Ga2PAs (P3m1) was studied in GW (G0W0 from PBE), where its computed lowest direct bandgap equals 1.562 eV. Experiment gives GaP0.5As0.5 (alloy, F-43m) a smallest direct gap of 2.04 eV (polycrystal, 1e+17 carriers per cm³, 300 K, electroreflectance). Within SevenNet-l3i5 (machine-learned potential), ReO3-type WO3 (-4.5% uniaxial strain along [001], other dimensions held) is found to have a lowest optical phonon frequency at Γ (imaginary shown as negative) of -216.4 cm^-1. HfZrO4 (I41/a) was studied in RPBE, where its atomic volume equals 11.8 Å3/atom. Within HSE03, Zr2Pb3O7 (No. 139) is found to have a computed lowest direct bandgap of 2.865 eV. Within rev-vdW-DF2, ZnCd2O3 (No. 99) is found to have a density of states N(E) averaged over approximately EF ± 0.4 eV of 0.085 states/eV per atom. simple cubic Ge was studied in TPSS (remark: doubtful), where its avg. Fermi velocity vF equals 14.64 10⁵ m/s. Within LDA, B1 TaC is found to have a density of states N(E) averaged over approximately EF ± 0.2 eV of 0.310 states/eV per atom and an avg. Fermi velocity vF of 9.662 10⁵ m/s. Within r2SCAN, α-Ti (No. 194) (+1.5% biaxial strain in the (0001) plane) (remark: without LO-TO splitting) is found to have a highest phonon wavenumber at q = 0 (without LO–TO splitting) of 183 cm^-1. Within LDA, GaBN2 (P3m1) is found to have a me* of 0.56 m_0. Gd3Ag2As3 (P63/mmc) was studied in PBE+U, where its magnetic moment equals 2.67 Bohr magnetons per atom. A sheet of Bi2Te3 was studied in PBEsol, where its lowest optical phonon frequency at Γ (imaginary shown as negative) equals 38.59 cm^-1. cubic CdCsCl3 (No. 221) (-1.5% biaxial strain in the (001) plane) was studied in PBEsol, where its computed bandgap energy equals 1.64 eV. Measurements on unstrained CdCsCl3 (P63/mmc) find an optical gap of 4.75 eV (optical absorption).